Calculated properties

Ni3Al4 (#12) (+1% [001] uniaxial strain, lateral dimensions fixed) was studied in GGA-PBE, where its calculated E_gap equals 0.00 eV. Mg2GeSiN4 (P21) (-0.5% biaxial strain in the (010) plane) was studied in PW91, where its calculated minimum vertical band gap equals 3.765 eV. cubic GaN was studied in PBE0, where its calculated minimum vertical band gap equals 3.368 eV. In the lab, GaN (F-43m) shows a band gap of 3.3 eV (zincblende, 0 K). Within PET-OMAD-S (machine-learned potential), Na2Mg5Sn3 (I4/mmm) is found to have an enthalpy of formation of -0.20 eV/atom. Ag4In2SnSb (#25) (at a pressure of 1.5 GPa) was studied in PBE+D3, where its electronic DOS in a window of about ±0.2 eV centered on the Fermi energy equals 0.384 states/eV per atom. Within MS2, TiGe3O8 (#71) is found to have a cell volume per atom of 9.8 Å^3/atom. Within PBE0, CdMn3Se4 (#156) (ε_biax = +1.6% in the (0001) plane) is found to have a magnetic moment per atom of 1.88 μB/atom. Within PET-OMAD-S+D3(BJ) (machine-learned potential), trigonal Se (remark: doubtful: it relaxed to a cell whose proportions differ from the given one's by over 8%) is found to have a cell volume per atom of 22.4 Å^3/atom. Experiment gives Se (P3221) a volume of 26.10 Å³/atom (diffraction).